According to r2SCAN+SOC, Zr4Pd5In (P4/mmm, no. 123) has a density of states within about 0.2 eV of the Fermi energy of 0.912 states/eV per atom.
According to PET-OMat-S (machine-learned potential), La2TiAlSe6 (Fm-3m, no. 225) has a formation energy of -1.20 eV/atom.
According to MACE-MPA-0 (machine-learned potential), Ga3Al5P7As (R3m, no. 160) (-1.5% biaxial strain in the (0001) plane) has an atomic volume of 20.7 A^3/atom.
According to PBEsol, Ti4InSn (P-6m2, no. 187) has an atomic volume of 17.8 A^3/atom.
At the TASK level, InS (Pnnm, no. 58) (+3.38% shear strain between [010] and [100]) shows an energy at which optical absorption first reaches 10 per micrometre of 2.832 eV, a R at 589 nm of 22.76 %, a real refractive index (589 nm) of 2.824, an absorption index k at 589 nm of 0.000, a real refractive index (193 nm) of 2.084 and an absorption index k at 193 nm of 1.778.
According to EAM (force field), NiAg (Pmma) has a minimum optical phonon frequency ω_min at the Γ point (imaginary modes negative) of 75.43 cm⁻¹.
According to HSE06, Sr2AgTl (P21/m, no. 11) has a formation energy of -0.32 eV/atom.
According to r2SCAN, Ba3IrO6 (Fm-3m) has an a-axis lattice constant of 8.815 Å, a crystal density of 6.791 g/cm^3 and an average nearest-neighbor distance of 2.224 Å.
According to BEEF-vdW, KCoGaF6 (P312, no. 149) has an atomic volume of 16.1 A^3/atom.
At the PET-OMAD-S (machine-learned potential) level, PbCd4S3Se2 (R3m, no. 160) shows an atomic volume of 27.6 A^3/atom.
At the vdW-DF3-opt1 level, Zr2Pt6B (Fm-3m, no. 225) shows a formation energy of -0.76 eV/atom.
According to r2SCAN, Pb3Cl4Br2 (P-3m1) has an elastic constant C33 of 36.57 GPa, an elastic constant C44 of 18.59 GPa, a Poisson's ratio (Voigt–Reuss–Hill average) of 0.370, a polycrystalline longitudinal sound velocity of 2.981 km/s, an aggregate shear-wave velocity VS of 1.355 km/s and a Debye characteristic temperature from elastic data of 145.9 K.
According to r2SCAN, W2Cr3N5 (P-6m2, no. 187) has an atomic volume of 9.1 A^3/atom.
At the HSE06 level, YRh2P2 (P4/nmm, no. 129) shows a calculated band-gap energy of 0.00 eV.
At the PET-OMat-S (machine-learned potential) level, CdWF6 (R-3, no. 148) shows an atomic volume of 26.6 A^3/atom.
At the PBEsol level, CaZn2O3 (P3m1, no. 156) (at 12 GPa) shows an atomic volume of 12.4 A^3/atom.
At the MACE-MPA-0 (machine-learned potential) level, Mg2Zn3Se2O3 (P1, no. 1) shows a Hill shear modulus of 27.72 GPa, a modulus of elasticity (Hill average) of 74.38 GPa, a Poisson's ratio (Voigt–Reuss–Hill average) of 0.342, a polycrystalline longitudinal sound velocity of 5.007 km/s, an aggregate shear-wave velocity VS of 2.455 km/s and a Debye characteristic temperature from elastic data of 323.9 K.
At the rev-vdW-DF2 level, rock salt HgS shows an atomic volume of 21.1 A^3/atom. In the lab, HgS (F-43m) shows a volume of 25.05 Å³/atom (diffraction).
According to r2SCAN+D3(BJ), CH7P7O4 (Pc, no. 7) (remark: doubtful) has a directionally averaged hole effective mass (harmonic mean) of 1.509 m0.
According to r2SCAN, La8Sb3As2S3 (C2/m) (+0.5% uniaxial strain along [001]) has a density of states within about 0.4 eV of the Fermi energy of 0.374 states/eV per atom, an E_strain of 0.192 meV/atom and a stress along the uniaxial loading direction (positive for tension) of 0.410 GPa.
According to PBEsol, RbCrS2O8 (P-3, no. 147) (remark: doubtful) has a directionally averaged hole effective mass (harmonic mean) of 8.811 m0.
According to r2SCAN+rVV10, Sn2VS3Te3 (P3m1, no. 156) has a crystal density of 5.448 g/cm^3, an average nearest-neighbor distance of 2.675 Å, an a-axis lattice constant of 3.773 Å, a c-axis lattice parameter of 18.97 Å and a mean distance between the vanadium site and the 3 closest atoms of 2.379 Å.
According to rVV10, XeF4 (I4/m) has a directionally averaged hole effective mass (harmonic mean) of 2.846 m0, a Hill shear modulus of 9.59 GPa, a modulus of elasticity (Hill average) of 24.54 GPa, an elastic constant C11 of 45.95 GPa and an elastic constant C12 of 12.30 GPa.
At the rev-vdW-DF2 level, InAl3N3Sb (P3m1, no. 156) shows a density of states within about 0.2 eV of the Fermi energy of 0.141 states/eV per atom.